DFT results

At the PBEsol level, Ta2Ni2Al (P4/mbm) shows a density of states within about 0.2 eV of the Fermi level of 0.598 states/eV per atom.

At the PET-OMAD-S (machine-learned potential) level, In3BN2P2 (P3m1) (-1.2% biaxial strain in the (0001) plane) shows a volume of 16.5 Å³/atom.

At the HSE06 level, AmCl3 (P6_3/m) shows a volume of 25.2 Å³/atom. Experiment gives it a volume of 24.86 Å³/atom (diffraction).

According to HSE12, Ge2SeTe (Pmn21) has a calculated smallest direct gap of 1.210 eV.

At the PBEsol level, Mn2C (Pnnm) shows a magnetic moment of 0.97 μB/atom.

According to PBEsol+DMFT, Ta4Mo (I4/m) has a calculated band gap of 0.00 eV.

At the SevenNet-0 (machine-learned potential) level, LaNiCuSi2 (P4/nmm) (+1% biaxial strain in the (001) plane) shows an energy relative to the unstrained cell of 1.283 meV/atom and a mean in-plane stress, positive in tension of 1.226 GPa.

At the HSE06 level, MgPd5Al4 (P4/mmm) (-2% biaxial strain in the (100) plane) shows a density of states within about 0.2 eV of the Fermi level of 0.267 states/eV per atom.

At the PBEsol level, Rh2Al3 (P-3m1) shows a density of states within about 0.2 eV of the Fermi level of 0.574 states/eV per atom.

At the WC level, PtAl5 (P-3m1) shows a volume of 15.9 Å³/atom.

At the mBEEF level, C4H6N2Se3 (P21/c) (on the lattice of C4H6N2S3) shows a hole mass (harmonic mean over directions) of 2.898 m_e.

According to r2SCAN, MgCd3S2TeSe (Pm) (on the lattice of MgZn3S2TeSe) has an electron effective mass of 0.18 m_e.